ordered SnTe0.8S0.2 in R3m, no. 160 by HSE06+D3 (remark: without spin-orbit coupling) -> calculated E_gap 0.00 eV
ordered In0.5Al0.5N in Pmc2_1, no. 26 by r²SCAN with the gap of HSE06, with independent particles -> k (film, λ = 633 nm) 0.00, thin-film refractive index (n) at λ = 633 nm 2.35
In3WO7 in Cmcm, no. 63 by HSE06 hybrid DFT -> formation enthalpy -1.66 eV/atom
Sc3Cu4Si4 in Immm, no. 71 by DFT (PBEsol) -> formation enthalpy -0.69 eV/atom
CuAlCl4 in P-42c, no. 112 by DD-r²SCANH with spin-orbit coupling -> calculated E_gap 6.36 eV [expt.: optical gap = 4.3 eV (powder, diffuse reflectance edge)]
Hf2ZrSiO8 in I-42m, no. 121 by r2SCAN meta-GGA -> net spin moment 0.00 μ_B/atom
Li2CdGeS4 in Pmn2_1, no. 31 by at 0 K, r²SCAN+rVV10 -> maximum r_ij^S 1.97 pm/V, constant-strain EO figure of merit n³r in the most favorable direction 19.8 pm/V, maximum clamped n³r/ε (ε along the applied field) 2.59 pm/V
ordered Ta0.625Nb0.375 in P4/mmm, no. 123 by r2SCAN meta-GGA -> formation enthalpy 0.00 eV/atom